1. cubic calcium difluoride: AM05 volume 13.5 Å³ per atom; vs measured: volume 13.58 Å³/atom (diffraction)
2. palladium monoselenide in P4_2/mbc: AM05 volume 19.6 Å³ per atom; vs measured: volume 19.50 Å³/atom (153 K, diffraction)